## BaPdAgCd in R3m
MACE-MPA-0 (machine-learned potential) results
atomic volume: 27.7 Å^3/atom

## SnHgS2 in P3m1
LDA results
hole effective mass mh* harmonically averaged over directions: 0.661 m0

## orthorhombic Zr2Ta2SiGe in Imma, No. 74, +2% biaxial strain in the (001) plane
r2SCAN+SOC results
calculated bandgap: 0.00 eV

## OsB2 in P63/mmc
r2SCAN results
atomic volume: 9.0 Å^3/atom
lab value: OsB2 (Pmmn): volume = 9.18 Å³/atom (diffraction)

## α-magnesium hydride, at 1.5 GPa
PBEsol results
remark: doubtful
average linear CTE at room temperature: 2.407 ppm/°C
linear thermal expansivity normal to the c-axis at room temperature: 0.317 ppm/°C
linear expansion coefficient α∥c at room temperature: 6.586 ppm/°C
mode-averaged Grüneisen parameter at room temperature: 0.199

## SrMgZn2F8 in Cmmm, +2.4% biaxial strain in the (001) plane
PET-MAD-S 1.6 (machine-learned potential) results
strain energy: 6.478 meV atom⁻¹
mean biaxial stress (tension positive): 3.216 GPa

## rhombohedral Ga2Al3P2N3 in R3m, No. 160
PBEsol results
remark: without LO-TO splitting
top zone-centre optical mode: 712 1/cm

## cubic intermetallic Co3Ni in Pm-3m, No. 221
LDA results
magnetic moment per atom: 1.33 μB per atom

## trigonal thallium cadmium indium chloride (TlCdInCl6) in P312, No. 149, on the lattice of TlHgInCl6
r2SCAN results
frequency of the lowest Γ-point optical mode (negative values denote imaginary frequencies): 34.03 1/cm

## orthorhombic In3Al2P4N in Imm2, No. 44
PBEsol results
atomic volume: 20.8 Å^3/atom

## tetragonal sodium rubidium selenide (NaRbSe) in P4/nmm, No. 129
PBEsol+SOC results
calculated Eg^dir: 1.253 eV

## hexagonal yttrium nickel telluride (Y2Ni2Te) in P-6m2, No. 187, -1% biaxial strain in the (0001) plane
HSE06 results
DOS near EF (about ±0.2 eV): 0.752 states/eV per atom
strain energy: 2.001 meV atom⁻¹
mean biaxial stress (tension positive): -0.850 GPa

## orthorhombic zinc scandium sulfide (Zn3ScS4) in Cmmm, No. 65, on the lattice of Mg3ScS4
r2SCAN results
mean nearest-neighbor separation: 2.595 Å
average Zn-site bond length (6 nearest neighbors): 2.600 Å

## monoclinic carbon dioxide in C2, No. 5, -3% biaxial strain in the (001) plane, other dimensions held
SevenNet-l3i5 (machine-learned potential) results
strain energy: 18.05 meV atom⁻¹
mean biaxial stress (tension positive): -10.74 GPa

## Cd3Hg2SSe4 in R3m
LDA+U results
atomic volume: 27.0 Å^3/atom

## monoclinic indium aluminum gallium sulfide (In2AlGaS4) in C2, No. 5
PET-OMat-S+D3(BJ) (machine-learned potential) results
heat of formation: -0.76 eV per atom

## tetragonal intermetallic PdInAgCu in P4mm, No. 99, on the lattice of PdAuAgCu
optB88-vdW results
remark: doubtful
mean Fermi speed: 7.815 10⁵ m/s

## orthorhombic intermetallic HfCuPtPd in Pmmm, No. 47
PBEsol results
atomic volume: 15.2 Å^3/atom

## orthorhombic boron nitride in Fmm2, No. 42, +1.8% shear strain between [001] and [010]
BEEF-vdW results
remark: doubtful: it relaxed to a cell whose proportions differ from the given one's by over 8%
frequency of the lowest Γ-point optical mode (negative values denote imaginary frequencies): 764.8 1/cm

## orthorhombic Al4NP2As in Pmm2, No. 25, -1% uniaxial strain along [001]
PBEsol results
atomic volume: 17.8 Å^3/atom

## monoclinic intermetallic Cu3Au2Sn in C2/m, No. 12, -3% biaxial strain in the (010) plane
PBEsol results
remark: without LO-TO splitting
top zone-centre optical mode: 192 1/cm

## tetragonal sodium lithium selenide (NaLi3Se2) in P-4m2, No. 115
PBEsol+D3 results
bulk modulus B: 36 GPa

## rhombohedral In2Ga2PAs3 in R3m, No. 160
PBEsol0 results
calculated Eg^dir: 1.006 eV

## trigonal Sc2Tl2SSe3 in P3m1, No. 156
PET-OMAD-S (machine-learned potential) results
atomic volume: 24.2 Å^3/atom

## cubic zinc cadmium selenide (Zn3CdSe4) in P-43m, No. 215
PET-OMAD-S+D3(BJ) (machine-learned potential) results
energy of mixing ΔE_mix (reference states: ZnSe and CdSe, both in space group F-43m): 10.92 meV atom⁻¹

## rhombohedral InAlPSb in R3m, No. 160, -3.6% biaxial strain in the (0001) plane
vdW-DF-C09 results
calculated bandgap: 0.00 eV

## orthorhombic lanthanum platinum silicide (La2PtSi3) in Imm2, No. 44
HSE06 results
DOS near EF (about ±0.2 eV): 0.348 states/eV per atom

## monoclinic potassium magnesium copper sulfide (KMgCuS2) in P2/c, No. 13, at 4.5 GPa
HISS results
frequency of the lowest Γ-point optical mode (negative values denote imaginary frequencies): 46.95 1/cm

## InGa4P3As2 in I-4m2
HSE06 results
C13: 54.98 GPa
C33: 123.8 GPa
C44: 58.10 GPa
Voigt-Reuss-Hill Poisson ratio ν_VRH: 0.247
HV (empirical estimate): 7.114 GPa
longitudinal sound speed in the polycrystalline material: 5.447 km/s

## Heusler Co2FeSn in Fm-3m, No. 225
HSE06 results
atomic volume: 13.4 Å^3/atom

## SiSn in P-6m2, +1% biaxial strain in the (0001) plane
PBEsol results
frequency of the lowest Γ-point optical mode (negative values denote imaginary frequencies): 45.64 1/cm
mean κ_lat (T = 300 K): 46.95 W/mK
phonon thermal conductivity κph in the plane normal to c at room temperature: 51.50 W/mK
κL,c(300 K): 37.83 W/mK
average κL at room temperature (isotopically pure): 54.50 W/mK

## monoclinic C3BrN in P2_1/m, No. 11
vdW-DF3-opt1 results
remark: doubtful: it relaxed to a cell whose proportions differ from the given one's by over 8%
frequency of the lowest Γ-point optical mode (negative values denote imaginary frequencies): 41.70 1/cm